DFT results

Calculations on a neutral silicon-on-tin antisite in trigonal Si2GeSn (#156) (pure-element reservoirs, 36-atom supercell) with DFT-PBEsol yield an E_form of -0.34 eV.
With DFT-HSE06, we obtain for rhombohedral SbNiO3 (#146) a calculated largest energy gap near the Fermi level of 2.893 eV, a calculated energy gap between occupied and unoccupied states of 2.893 eV and a maximum local spin moment of 1.703 μ_B.
With revPBE+D3(BJ), we obtain for a neutral silver-on-sulfur antisite (site 2 of 3) in hexagonal La3AgGeS7 (#173) (pure-element reservoirs, 24-atom supercell) an E_form of 4.38 eV.
With DFT-PBEsol, we obtain for a trigonal InGa2Sb3(11-20) slab (#156) (thickness t = 4.4 Å) a valence band maximum below the vacuum level of 4.84 eV.
Calculations on Heusler TiFe2Sn with DFT-PBEsol yield a D(E) averaged from about 0.2 eV below to about 0.2 eV above EF of 0.267 states/eV per atom and a mean magnitude of the group velocity on the Fermi surface of 1.546 10⁵ m/s.
With DFT-PBE, we obtain for cubic Zn4SO3 (#215) a volume per atom of 14.0 Å³/atom.
With HSE06@PBE, we obtain for the (100) surface of Ga3P2As (I-4m2) (3.9 Å film) a calculated energy band gap of 2.49 eV.
With MACE-MPA-0 (machine-learned potential), we obtain for a neutral Al vacancy in ScInAlN3 (P3m1) (24-atom cell, from the pure elements) an E_form of 5.89 eV.
With HSE06@PBE, we obtain for a neutral sulfur vacancy in 2H-MoS2 (#194) (24 atoms per supercell) a calculated largest energy gap near the Fermi level of 0.743 eV and a calculated energy gap between occupied and unoccupied states of 0.743 eV.
Calculations on rock salt InN with DFT (LDA) yield a volume per atom of 12.5 Å³/atom. As measured, InN (P63mc) has a volume of 15.39 Å³/atom (diffraction).
Calculations on rock-salt TiN (Fm-3m) with DFT-PBE yield a volume per atom of 9.6 Å³/atom. As measured, TiN (Fm-3m) has a volume of 9.49 Å³/atom (diffraction).
With PBE+D3, we obtain for a free-standing 2D crystal of orthorhombic Sb2Se3 (#62) (1L) a formation energy per atom of -0.16 eV per atom.
Calculations on Cs3TlPb4Br12 (Pm) with revPBE (remark: doubtful: it includes the strain energy of another functional's geometry) yield a formation energy per atom of -1.24 eV per atom.
With PBE+rVV10L, we obtain for α-Fe a magnetization M of 2.16 μB per atom. Experimentally, it has a saturation moment per atom of 2.2 μB (bcc, 0 K).
Calculations on a trigonal GaAlAs2(11-20) slab (#156) (thickness t = 10.0 Å) with PBE+D4 (remark: doubtful: it includes the strain energy of another functional's geometry) yield a surface energy of 0.82 J/m².
With DFT-PBE, we obtain for an orthorhombic Pb2CdAs2(100) slab (#36) (thickness t = 4.5 Å) a surface energy of 0.26 J/m².
Calculations on an orthorhombic Ni2PI(100) slab (#31) (thickness t = 5.2 Å) with DFT-PBE yield a calculated energy band gap of 0.00 eV.
With HSE06@PBE, we obtain for N substituting for O (next to 2 Hf and 1 Sn) in HfSnO4 (I41md) (12.5% N) (remark: doubtful) a calculated largest energy gap near the Fermi level of 2.258 eV.
With RPBE, we obtain for a neutral Ta interstitial in TaSTe (I-4m2) (24-atom cell) a D(E) averaged from about 0.4 eV below to about 0.4 eV above EF of 0.439 states/eV per atom.
With DFT-PBEsol, we obtain for a tetragonal GaAl4P5(100) slab (#82) (thickness t = 4.3 Å) a surface energy of 1.23 J/m².
Calculations on substitutional oxygen on the chlorine site in tetragonal Pb2F2ClBr (#99) (1 in every 4 substituted) with RPBE yield a total spin magnetic moment of the cell of 1 μ_B and a maximum local spin moment of 0.342 μ_B.
Calculations on a neutral tantalum vacancy in monoclinic HfTa2Mo2C5 (#12) (30 atoms per supercell) with r2SCAN+SOC yield a D(E) averaged from about 0.4 eV below to about 0.4 eV above EF of 0.345 states/eV per atom.
Calculations on a monoclinic HfZrO4(001) slab (#4) (thickness t = 10.6 Å) with DFT-PBE yield an electron affinity (EA) of 1.64 eV.
Calculations on Mg substituting for Ti (site 3 of 3) in Ti4Nb3Al9 (P4/mmm) (1 in 8) with PET-MAD-S 1.6 (machine-learned potential) yield a substitution energy E_sub of 1.25 eV.